First-principles data

AlCo2Ti (P4/mmm, No. 123) by RPBE -> net moment 0.24 μB per atom [observed: AlCo2Ti (Fm-3m): saturation moment per atom = 0.177 μB (at 4.2 or 5 K)]
spinel nickel orthogermanate, under biaxial strain of +1.5% in the (001) plane, other dimensions fixed by DFT (PBEsol) -> net moment 0.57 μB per atom
CoCu4 (R-3m, No. 166) by MS2 -> net moment 0.36 μB per atom
HfN2V (P4/mmm, No. 123), FM state by DFT (PBE) (remark: doubtful) -> net moment 0.30 μB per atom
copper iron tin sulphide (I-42m, No. 121), +4.5% axial strain in the [110] direction by WC -> net moment 0.49 μB per atom
AlBi2FeO6 (R3, No. 146), +1.6% isotropic strain within the (11-20) plane by revTPSS -> net moment 0.50 μB per atom
Co5Pd3Si2Ge2 (Pmm2), at 4.5 GPa by DFT-LDA -> net moment 0.09 μB per atom
dicobalt silicide (Pnma, No. 62), FM state by r2SCAN meta-GGA -> net moment 0.51 μB per atom
elemental iron (Im-3m, No. 229), alternating spin-up and spin-down (001) planes by DFT-LDA -> net moment 0.00 μB per atom [observed: Fe (bcc, Im-3m): saturation moment per atom = 2.2 μB]
BaBiMnPb (Imm2, No. 44), uniaxial strain ∥ [001]: +3.6%, transverse dimensions constant by DFT (PBE) -> net moment 0.02 μB per atom
Co3Fe4Ni (Im-3m, No. 229), -3% axial strain in the [001] direction by DFT (PBE) -> net moment 2.11 μB per atom
ScCrH2 (Pmmm), +2% uniaxial strain along [001], other dimensions held by DFT (PBEsol) -> net moment 0.54 μB per atom